DFT results

Q: What does optB88-vdW+SOC give for Mn₃Pd₂ (P4/mmm, #123) (remark: not the ground state; doubtful)?
A: The magnetic moment is 1.8 μB/atom.

Task: estimate the GGA-PBEsol result for spinel Ni₂GeO₄ (+2% equibiaxial strain in (001)).
Answer: magnetic moment 0.6 μB/atom

Q: What does r²SCAN give for MnAg3S4 (I-42m)?
A: The magnetic moment is 0.3 μB/atom.

Task: estimate the rVV10 result for VSe2 (R3m) (at 2 GPa).
Answer: magnetic moment 0.3 μB/atom

Task: estimate the LDA result for Rb₂CrF₅ (P4/mmm, #123) ((001)-plane biaxial strain: +4.5%, cell clamped out of plane).
Answer: magnetic moment 0.0 μB/atom

Task: estimate the GGA-PBEsol result for cubic BaFeO3 (Pm-3m) (-1.2% biaxial strain in the (111) plane).
Answer: magnetic moment 0.7 μB/atom
In experiments on unstrained BaFeO3 (cubic perovskite, Pm-3m), the saturation moment per atom is 0.7 μB (powder, in a saturating field, magnetisation).

Task: estimate the LDA result for MnFe2Si (Fm-3m) (-1.6% biaxial strain in the (110) plane).
Answer: magnetic moment 0.7 μB/atom
In the lab, unstrained MnFe2Si (Fm-3m) shows a saturation moment per atom of 0.625 μB (isothermal magnetization at 100 K).

Q: What does r²SCAN give for Ca2Co3Ag (R-3m)?
A: The magnetic moment is 0.6 μB/atom.

Q: What does HSE give for GdIr₂Si₂ (I4/mmm, #139) (-1% equibiaxial strain in (001))?
A: The magnetic moment is 0.0 μB/atom.

Q: What does LDA give for hexagonal Mn3Ge (P63/mmc) (+2.4% biaxial strain in the (11-20) plane)?
A: The magnetic moment is 2.1 μB/atom.
When unstrained Mn3Ge (D0_22, I4/mmm) is measured, the saturation moment per atom is 0.23 μB (298 K, composition Mn3.4Ge).

Q: What does HSE give for Cu₃In₂FeS₆ (C2, #5) (remark: not the ground state)?
A: The magnetic moment is 0.4 μB/atom.

Q: What does r²SCAN give for Sc₃FeO (Pm3̄m, #221)?
A: The magnetic moment is 0.2 μB/atom.

Task: estimate the mTASK result for alpha′-CoFe.
Answer: magnetic moment 2.5 μB/atom
In the lab, it shows a saturation moment per atom of 2.42 μB (ordered alloy).

Q: What does WC give for MnPd₂PtO₆ (Cmmm, #65) (+0.75% equibiaxial strain in (001))?
A: The magnetic moment is 0.4 μB/atom.

Q: What does WC give for rutile VO2 (P42/mnm)?
A: The magnetic moment is 0.3 μB/atom.

Q: What does LDA+SOC give for Zr₂MoS₆ (C2/m, #12)?
A: The magnetic moment is 0.1 μB/atom.

Q: What does DD-PBE0 give for rhombohedral BiFeO3 (R3c) (-0.5% uniaxial strain along [0001])?
A: The magnetic moment is 0.0 μB/atom.
Experiment gives BiFeO3 (perovskite) a saturation moment per atom of 0.01 μB (in a saturating field, 5 K, weak ferromagnetism of canted antiferromagnet, epitaxial film, SQUID magnetometry).

Task: estimate the HSEsol result for Ni₄PdPt₃ (I4/mmm, #139).
Answer: magnetic moment 0.7 μB/atom

Q: What does SOGGA give for CoAuAg2 (R3m) (on the lattice of PtAuAg2)?
A: The magnetic moment is 0.4 μB/atom.

Task: estimate the r2SCAN+rVV10 result for MnVCo₆Ga₄ (C2/m, #12) (remark: doubtful).
Answer: magnetic moment 0.6 μB/atom

Task: estimate the GGA-PBEsol result for Zr₂FeAl₃ (R3̄m, #166).
Answer: magnetic moment 0.3 μB/atom

Q: What does HSE give for Nb₂Ti₂CN₃ (Pm, #6) (in the unit cell of Nb₂W₂CN₃)?
A: The magnetic moment is 0.3 μB/atom.

Q: What does PBEsol+SOC give for RhCu₃ (Pmmm, #47) (in the unit cell of AuCu₃)?
A: The magnetic moment is 0.0 μB/atom.

Q: What does r2SCAN+SOC give for SrCo₃Ga₂ (P6/mmm, #191) (remark: doubtful)?
A: The magnetic moment is 0.5 μB/atom.